DFT results

crystal  symmetry  system  theory  remark  calculated min. direct gap [eV]  observed
Ba3Ti2SnO9  Cmm2  +2.4% uniaxial strain along [010]  HSE06 hybrid DFT  -  3.916  -
Mg$_{2}$SnO$_{4}$  Pbam  -  HSE06@PBE  -  4.371  -
OsSbS  P21/c  +1.5% uniaxial strain along [100]  DFT-LDA  -  1.268  unstrained OsSbS (P21/c): band gap = 1.2 eV (thermal gap, from data above 700 K, resistivity vs temperature)
ordered W$_{0.5}$Mo$_{0.5}$S$_{1.5}$Se$_{0.5}$  P3m1  pressurized to 3 GPa  GW (G₀W₀@LDA)  doubtful  2.229  -
Sc$_{2}$InN$_{3}$  Immm  -  HSE03  -  2.650  -
ordered Sc$_{0.25}$In$_{0.5}$Al$_{0.25}$N  P3m1  constrained to the ScIn$_{2}$GaN$_{4}$ lattice  PBEsol0  -  2.523  -
MgZn5Se6  R3  -  HSE06@PBE  -  2.527  -
B$_{5}$N$_{2}$P$_{3}$  Imm2  -  DFT (PBE)  -  0.737  -
Al$_{2}$O$_{3}$  R$\bar{3}$  -  WC  -  5.852  Al2O3 (α (sapphire), R-3c): band gap = 8.8 eV
ordered Hf$_{0.25}$Ti$_{0.75}$O$_{2}$  Pm  -  DFT (PBE)  -  3.185  -
ordered Hf$_{0.5}$Ti$_{0.5}$GeO$_{4}$  Cm  -  PBEsol0  -  5.232  -
Ag2TaNbO6  R3  -  HSE06@PBE  -  3.743  -
ordered Ba$_{0.5}$Sr$_{0.5}$TiO$_{3}$  P4mm  (110) in-plane biaxial strain of +1%  DFT (PBE)  -  2.282  Ba0.5Sr0.5TiO3 (alloy, Pm-3m): smallest direct gap = 3.96 eV (film, optical transmittance)
GeZr2O6  C2  +1.5% uniaxial strain along [001]  GW (G₀W₀@PBE)  -  6.574  -
h-BN  P63/mmc  +1.6% uniaxial strain along [11-20]  DFT (PBEsol)  -  3.434  BN (hexagonal (layered), P63/mmc): smallest direct gap = 6.42 eV (film, 300 K, photocurrent excitation spectroscopy)
HfSn$_{3}$O$_{8}$  P2/m  (001) in-plane biaxial strain of -1.2%  DFT (PBEsol)  -  1.676  -
ordered In$_{0.5}$Ga$_{0.5}$S$_{0.25}$Se$_{0.75}$  -  atomically thin sheet, biaxially strained in plane by +0.75%  HSE06@PBE  -  2.530  -
WO$_{2}$Cl$_{2}$  Pmc2$_{1}$  -  PBE0@PBE  -  3.969  WO2Cl2 (Cc): band gap = 2.8 eV (UV-vis diffuse reflectance)
SrLa$_{2}$P$_{2}$Cl$_{2}$  Cc  (001) in-plane biaxial strain of -0.5%  DFT (PBE)  -  1.176  -
zincblende Si$_{0.5}$Ge$_{0.5}$  -  pressurized to 3 GPa  GW (G₀W₀@PBEsol)  -  3.151  -
GeSnS3Se  P3m1  -  r2SCAN meta-GGA  doubtful: the gap is so narrow that the bands may be crossed or inverted  0.883  -
KNaGa2Te4  I422  +2% uniaxial strain along [110]  GW (G₀W₀@PBE)  -  1.475  -
Sr$_{2}$HfSnO$_{6}$  C2/m  pressurized to 12 GPa  mBJ  -  6.208  -
LaLuSc$_{2}$O$_{6}$  Pm  constrained to the LaLuY$_{2}$O$_{6}$ lattice  DFT (PBEsol)  -  3.141  -
orthorhombic BiF$_{3}$  -  (001) in-plane biaxial strain of -1%  PW91  -  5.169  -
ordered W$_{0.25}$Mo$_{0.75}$Te$_{2}$  Pmm2  -1% axial strain in the [100] direction  HSE06@PBE  -  1.274  -
ordered Cd$_{0.2}$Zn$_{0.8}$S  I$\bar{4}$m2  -  DFT (PBE)  -  1.854  Cd0.2Zn0.8S (alloy, F-43m): band gap = 3.25 eV (film, 190 nm, optical absorption)
MgS  P3m1  (0001) in-plane biaxial strain of -1%  HSE06@PBE  -  4.399  -
ordered In$_{0.5}$Ga$_{0.5}$Se  P6$_{3}$mc  -1.5% (0001) biaxial strain, out-of-plane dimension fixed  PBE+D3(BJ)  -  0.702  -
MgTe  Fm-3m  -  PBE0@PBE  -  3.578  MgTe (F-43m): band gap = 3.5 eV (quoted in the Experimental column of Table 1)
cubic perovskite BaTiO$_{3}$  -  -  HSEsol  -  3.119  band gap = 3.41 eV (thermal gap from high-temperature equilibrium conductivity (above 600 C), conductivity minimum vs PO2)
CdIn2Se4  I-42m  +2.4% biaxial strain in the (001) plane, other dimensions held  HSE06@PBE  -  1.464  unstrained CdIn2Se4 (pseudocubic, P-42m): smallest direct gap = 1.72 eV (300 K, optical)